{"formula": "NaAlSi", "sg": "P4/nmm", "xc": "r2SCAN+rVV10", "volume [Å³/atom]": 20.4, "lab value": "volume = 21.03 Å³/atom (diffraction)"}
{"formula": "Ca2MgH6", "sg": "P-3m1", "xc": "DFT (r2SCAN)", "volume [Å³/atom]": 10.3}
{"formula": "CaAu", "sg": "Pm-3m", "xc": "DFT (PBE)", "volume [Å³/atom]": 24.2}
{"formula": "CeNiSn", "sg": "Pnma", "xc": "DFT (PBEsol)", "volume [Å³/atom]": 20.3, "lab value": "volume = 21.77 Å³/atom (diffraction)"}
{"formula": "Tl4SiO4", "sg": "I-4", "xc": "DFT (r2SCAN)", "volume [Å³/atom]": 22.2}
{"formula": "Be3K2S4", "sg": "Ibam", "xc": "DFT (r2SCAN)", "volume [Å³/atom]": 18.8}
{"formula": "ZrCuSi2", "sg": "P4/nmm", "xc": "DFT (r2SCAN)", "volume [Å³/atom]": 15.5}
{"formula": "AuLaSb2", "sg": "P4/nmm", "xc": "r2SCAN+rVV10", "volume [Å³/atom]": 26.1, "lab value": "volume = 25.66 Å³/atom (diffraction)"}